Computed values

compound	space group	method	volume [Å3/atom]	experimental value
potassium sulfide	P-62m	r²SCAN+rVV10	30	K2S (Fm-3m): volume 33.65 Å³/atom (diffraction)
pyrochlore Yb2V2O7	-	r2SCAN	11	-
Ti2GeO6	Pbcn	r2SCAN	10	-
monoclinic arsenic triselenide	-	r²SCAN+D4	27	volume 25.93 Å³/atom (diffraction)